Simulation summary

Compound & Symmetry & System & Theory & Remark & Result & observed \\
\hline
Ba2 La1 O6 Ru1 & No. 2 & - & r2SCAN+rVV10 & not the ground state; doubtful: differences from other cells or methods may come from unequal k-meshes, smearings or other settings & largest local spin magnetic moment μ$_{spin}$ 1.819 μ_B & ordered moment = 1.96 μB (powder, for Ru, neutron diffraction) \\
Ag1 Cu8(10-11) surface & No. 148 & 15.1 Å thick layer & HSE06 & - & theoretical electronic band gap 0.00 eV & - \\
Ag1 Cu1 F6 K2 & No. 139 & - & PBEsol+DMFT & - & highest long-lived on-site d-electron moment in the paramagnetic (PM) phase 0.674 μ_B; largest instantaneous d-shell moment m$_{inst}$ 0.990 μ_B & - \\
Mg6 Ni1 O8 & No. 225 & - & HSE06 & - & average volume per atom 9.6 A^3/atom & - \\
Ca3 Ga3 Ge2 Pd1 & No. 157 & neutral Pd-on-Ge antisite, supercell size: 54 atoms, reference: pure elements & vdW-DF-cx & doubtful: it includes the strain energy of another functional's geometry & defect formation energy -0.16 eV & - \\
Cr2 Mn1 O8 W1 & No. 65 & - & WC & not the ground state; doubtful: it includes the strain energy of another functional's geometry & heat of formation -2.04 eV atom⁻¹ & - \\
Hf1 S2 Se1 Ta1 Te5 Ti2 & No. 6 & - & r2SCAN+D3(BJ) & - & heat of formation -1.01 eV atom⁻¹ & - \\
InAl3GaSb5 & Cm & - & r²SCAN & - & heat of formation -0.24 eV atom⁻¹ & - \\